Calculated properties

crystal	symmetry	method	remark	bulk modulus B<sub>0</sub> [GPa]	measured
ZrTiN	No. 31	PET-OMat-S (machine-learned potential)	-	178	-
Bi<sub>4</sub>S<sub>4</sub>I<sub>3</sub>Cl	No. 6	SevenNet-0+D3(BJ) (machine-learned potential)	-	22	-
Hf<sub>3</sub>CN<sub>2</sub>	No. 139	PET-OMAD-S (machine-learned potential)	-	252	-
B1 yttrium nitride	-	PET-MAD-S 1.6 (machine-learned potential)	-	149	-
In3GaP2As2	Fmm2	GGA-PBE	-	56	-
Ba<sub>2</sub>TiSnO<sub>6</sub>	No. 225	PET-OMAD-S+D3(BJ) (machine-learned potential)	-	166	-
MgCdZn<sub>2</sub>O<sub>4</sub>	No. 160	PBE+D3	-	109	-
ordered Al<sub>0.5</sub>In<sub>0.5</sub>P	No. 115	GGA-PBEsol	-	77	-
In<sub>2</sub>B<sub>2</sub>AsP<sub>3</sub>	No. 42	MACE-MPA-0 (machine-learned potential)	doubtful: it relaxed to a cell whose proportions differ from the given one's by over 8%	74	-
ordered Mg<sub>0.5</sub>Zn<sub>0.5</sub>Se	No. 156	PET-OMAD-S (machine-learned potential)	-	53	-
ordered Ta<sub>0.5</sub>Nb<sub>0.5</sub>P	No. 187	MACE-MPA-0 (machine-learned potential)	-	187	-
ordered Sn<sub>0.5</sub>Ge<sub>2.5</sub>N<sub>4</sub>	No. 6	SevenNet-l3i5 (machine-learned potential)	-	141	-
HfZrSn<sub>2</sub>S<sub>4</sub>Se<sub>4</sub>	No. 12	PBE+D3(BJ)	-	36	-
FeCoNi	I4mm	EAM (force field)	-	155	FeCoNi (alloy, Fm-3m): bulk modulus 177 GPa (from single-crystal sound velocities)
half-Heusler ScAuSn	-	r²SCAN	-	101	-
RuCoSi<sub>2</sub>Sb<sub>2</sub>	No. 160	SevenNet-l3i5 (machine-learned potential)	-	133	-
Mg<sub>2</sub>Be<sub>4</sub>PN<sub>3</sub>	No. 8	PET-OMAD-S (machine-learned potential)	-	130	-
ordered Ba<sub>0.25</sub>Sr<sub>0.75</sub>Cl<sub>2</sub>	No. 221	GGA-PBEsol	-	37	-
MgGe<sub>2</sub>O<sub>5</sub>	No. 63	rigid-ion Morse (force field)	-	182	-
W<sub>2</sub>MoGeSi<sub>5</sub>	No. 8	PET-MAD-S 1.6 (machine-learned potential)	-	192	-
CaZrBi<sub>2</sub>	No. 166	PET-OMAD-S (machine-learned potential)	-	54	-
ordered Sn<sub>0.125</sub>Si<sub>0.375</sub>Ge<sub>0.5</sub>	No. 215	r²SCAN	-	75	-
MgNiF<sub>4</sub>	No. 65	MACE-MPA-0 (machine-learned potential)	-	102	-
VSn2MoO8	Imm2	PET-OMat-S (machine-learned potential)	-	195	-